DFT results

PBEsol run on tetragonal MnFeCo6 (P4/mmm), +0.8% equibiaxial strain in (110) (remark: doubtful) finished: magnetic moment = 0.93 Bohr magnetons per atom
PET-MAD-S 1.6 (machine-learned potential) run on hexagonal NbMo2N3 (P-6m2) finished: V/N = 10.3 Å3/atom
LDA run on orthorhombic Na6Cl5Br (Cmmm), -1.5% equibiaxial strain in (010) finished: m_e* = 0.37 m_e
PBE run on hexagonal Ca3BAsO3 (P63/mmc) finished: formation energy = -2.39 eV atom⁻¹
RPBE run on tetragonal strontium aluminum tantalate (P4/mmm), -2% equibiaxial strain in (001) finished: computed E_g^dir = 1.776 eV
PBE run on trigonal Si3Ge2Sn (P3m1), +2.25% uniaxial strain parallel to [1-100] finished: elastic strain energy = 3.761 meV atom⁻¹, uniaxial stress (tension positive) = 2.378 GPa
optB88-vdW run on WMoSi4 (Cmme) finished: V/N = 14.0 Å3/atom
PBEsol run on niobium diselenide, two-dimensional (2D) nanosheet, same cell size and shape as MoSe2 finished: D(E) averaged from about 0.2 eV below to about 0.2 eV above E_F = 1.043 states/eV per atom
PBEsol run on cubic yttrium dialuminide (Fd-3m) finished: V/N = 19.8 Å3/atom
PBEsol run on CGeSi4 (Imm2), -1.5% uniaxial strain along [100] finished: V/N = 16.5 Å3/atom
r²SCAN run on monoclinic ScAl3O6 (Cm) finished: hole effective mass (harmonic mean over directions) = 3.698 m_e
GLLB-SC run on hexagonal ordered Sr0.5Ca0.5O (P-6m2) finished: computed E_g^dir = 6.569 eV
PBE run on tetragonal HoNi9Ge4 (I4/mcm) finished: formation energy = -0.38 eV atom⁻¹
LDA run on orthorhombic AgAs2 (Pnnm) (remark: doubtful: it relaxed to a cell whose proportions differ from the given one's by over 8%) finished: V/N = 20.7 Å3/atom
PET-MAD-S 1.6 (machine-learned potential) run on In5N2Sb2As (C2) finished: K_0 = 69 GPa
Stillinger-Weber (force field) run on tetragonal ordered CdS0.4Se0.4Te0.2 (I-4m2), +1.5% equibiaxial strain in (100) finished: elastic strain energy = 4.014 meV atom⁻¹, average in-plane stress (tensile positive) = 1.529 GPa
PBE run on tetragonal hafnium oxide (P42/nmc) finished: ε_s = 136.6; vs experiment: HfO2 (phase not stated): static permittivity 25 (gate dielectric)
PBE run on cubic Li6NBr3 (Fm-3m) finished: V/N = 18.3 Å3/atom; vs experiment: volume 17.59 Å³/atom (diffraction)
PBE run on Pb2SbNbO6 (Pmm2) (remark: doubtful: it includes the strain energy of another functional's geometry) finished: formation energy = -1.62 eV atom⁻¹
LDA run on Zr2CN (C2/m), -1.6% uniaxial strain along [010] finished: maximum distance from C to its first-shell neighbors = 2.333 angstrom, mean transverse strain ε_trans = 0.370 %
PBEsol run on trigonal CaCd2ZnO4 (P3m1) (remark: doubtful: it includes the strain energy of another functional's geometry) finished: formation energy = -1.63 eV atom⁻¹
LDA run on trigonal VWS2Se2 (P3m1) finished: D(E) averaged from about 0.2 eV below to about 0.2 eV above E_F = 0.532 states/eV per atom, spin polarisation of the electronic states near the Fermi level = -4.34 %, maximum spin magnetic moment on a single atom = 0.116 μ_B
LDA run on SbVTe4 (Pmn21) finished: D(E) averaged from about 0.4 eV below to about 0.4 eV above E_F = 0.740 states/eV per atom
PBE run on monoclinic CoNiGeSi (P21), biaxially strained by +2% in the (001) plane, cell otherwise fixed finished: D(E) averaged from about 0.2 eV below to about 0.2 eV above E_F = 0.478 states/eV per atom
BKS (force field) run on alpha-quartz silica, -2% equibiaxial strain in (0001) finished: elastic strain energy = 3.067 meV atom⁻¹, average in-plane stress (tensile positive) = -1.999 GPa
LDA run on orthorhombic ordered Sn0.5Ge0.5Se (Pmn21), +1.2% equibiaxial strain in (010) finished: computed E_g^dir = 0.821 eV
r²SCAN run on TaWSe2Te2 (P3m1) (remark: doubtful: it includes the strain energy of another functional's geometry) finished: formation energy = -0.48 eV atom⁻¹
rev-vdW-DF2 run on orthorhombic HfZrTiN3 (Imm2) finished: D(E) averaged from about 0.2 eV below to about 0.2 eV above E_F = 0.388 states/eV per atom
PBE run on cubic nickel (Im-3m) finished: V/N = 11.0 Å3/atom; vs experiment: Ni (Fm-3m): volume 10.94 Å³/atom (293 K, diffraction)
PET-OMAD-S+D3(BJ) (machine-learned potential) run on monoclinic TaVO5 (P21/m), biaxially strained by +3.6% in the (001) plane, cell otherwise fixed finished: elastic strain energy = 26.88 meV atom⁻¹, average in-plane stress (tensile positive) = 9.450 GPa
PBE run on orthorhombic Na2AgCuO4 (Amm2), +0.5% equibiaxial strain in (100) finished: a-axis length = 5.658 angstrom, lattice constant b = 3.756 angstrom, lattice parameter c = 11.20 angstrom, density = 3.927 g/cc, average nearest-neighbor distance ⟨d_NN⟩ = 2.014 angstrom, minimum first-shell distance around Na = 2.362 angstrom
PBE run on tetragonal ordered Hf0.5Zr0.25Ti0.25O2 (I-42m), -1.6% uniaxial strain parallel to [100] finished: lattice parameter c = 10.58 angstrom, density = 7.752 g/cc, average nearest-neighbor distance ⟨d_NN⟩ = 1.976 angstrom, minimum first-shell distance around Hf = 2.039 angstrom, maximum distance from Hf to its first-shell neighbors = 2.052 angstrom, mean transverse strain ε_trans = 0.770 %